Task: estimate the HSE06 result for scheelite-type ErVO4 (remark: 4f levels left out).
Answer: computed least direct gap 4.27 eV and computed band gap with spin-orbit coupling 4.27 eV

Q: What does r2SCAN+rVV10 give for Bi4As2Se3 (space group P-3m1)?
A: The density is 8.04 g/cm³, the energy above competing phases is 29 meV/atom and the cohesive energy is 2.93 eV/atom.

Q: What does r2SCAN give for Fe4Ni5 (space group P4/mmm)?
A: The formation energy is -0.11 eV/atom.

Q: What does r2SCAN+rVV10, against HSE06's band edges give for As on Se's site in K2SnSe2 (space group P21/c)?
A: The defect's deepest level, from the nearer band edge is 0.53 eV and the dopant acceptor level above the valence-band top is 1.18 eV.

Task: estimate the HSE06 result for Na2ZnF4 (space group Pbam).
Answer: computed least direct gap 7.05 eV, density 3.62 g/cm³ and energy above competing phases -4 meV/atom

Q: What does r2SCAN give for Ta2Mn3Ru (space group P6_3/mmc)?
A: The formation energy is -0.18 eV/atom.

Q: What does r2SCAN give for U2Co3Si (space group P6_3/mmc)?
A: The volume is 14.1 Å³/atom.

Q: What does r2SCAN give for Nb2VC2 (space group R-3m)?
A: The shear modulus is 143 GPa and the Young's modulus is 360 GPa.

Q: What does HSE06 give for PrIO5 (space group C2/c) (carriers: electrons) (remark: without spin-orbit coupling)?
A: The electron mass in HSE06, in the lightest direction is 0.34 mₑ, the electron mass in HSE06, in the heaviest direction is 1.04 mₑ, the assured density-of-states mass of the electrons in HSE06 is 0.58 mₑ, the complexity factor of the electrons in HSE06 is 1.1, the assured complexity factor of the electrons in HSE06 is 1.1 and the least vertical distance from the electrons' band to the next, near its edge, in HSE06 is 1.92 eV.

Q: What does the study of a defect (r2SCAN, against HSE06's band edges) give for interstitial Mg in BiNbO4 (space group Pnna)?
A: The defect's formation energy in mid-gap, under the growth that favours it is 0.43 eV and the interstitial's formation energy in mid-gap, from its element is -3.35 eV.

Task: estimate the r2SCAN result for the (001) surface of Hf7IrO16 (space group P1) (remark: may be polar).
Answer: surface energy 1.43 J/m2

Task: estimate the r2SCANh result for Sr16Ge15TaO48 (space group Fm-3m).
Answer: computed band gap 0.00 eV

Task: estimate the r2SCAN result for Ti4AgGaC2 (space group P-6m2).
Answer: shear modulus 79 GPa and Young's modulus 200 GPa

Task: estimate the r2SCAN+U ΔSCF, scaled to measurement result for NaSrCaSi4O10F (space group P-1) (site: Sr).
Answer: estimated energy of Ce³⁺'s lowest 4f-5d absorption 3.74 eV

Q: What does r2SCAN+rVV10 give for ordered Mg0.75Cd0.25S (space group Cmmm)?
A: The density is 3.59 g/cm³, the energy above competing phases is 30 meV/atom and the cohesive energy is 3.82 eV/atom.

Q: What does r2SCAN+rVV10 give for KC4ON3H2 (space group P21/c)?
A: The magnetic moment is 0.00 μB/atom.

Q: What does r2SCAN give for Ca5Al2Sb6 (space group Pbam)?
A: The electronic permittivity by r2SCAN is 11.69.

Task: estimate the r2SCAN result for TiTa3Nb3 (space group P2_1/m).
Answer: bulk modulus 175 GPa

Task: estimate the HSE06 result for Sr2Al(CO3)F5 (space group P21/c).
Answer: volume 13.1 Å³/atom
In experiments on it, the volume is 12.85 Å³/atom (diffraction).

Q: What does r2SCAN give for Ca2IrSi (space group Amm2)?
A: The density is 5.18 g/cm³, the energy above competing phases is 80 meV/atom, the cohesive energy is 4.63 eV/atom and the states at Fermi level is 0.44 per eV per atom.

Task: estimate the r2SCAN result for Ag2HgSnTe2S2 (space group C2).
Answer: shear modulus 14 GPa and Young's modulus 37 GPa

Task: estimate the the study of doping limits (r2SCAN+rVV10, against HSE06's band edges) result for Y4Mo4O11 (space group Pbam).
Answer: n-type doping limit below the conduction-band bottom -1.14 eV

Task: estimate the r2SCAN, against HSE06's band edges result for H at an interstitial site in ordered In0.5Al0.5N (space group Pna2_1).
Answer: formation energy of interstitial H⁺ at the valence-band top -0.55 eV

Task: estimate the r2SCAN result for SrEuO2 (space group R-3m).
Answer: volume 16.7 Å³/atom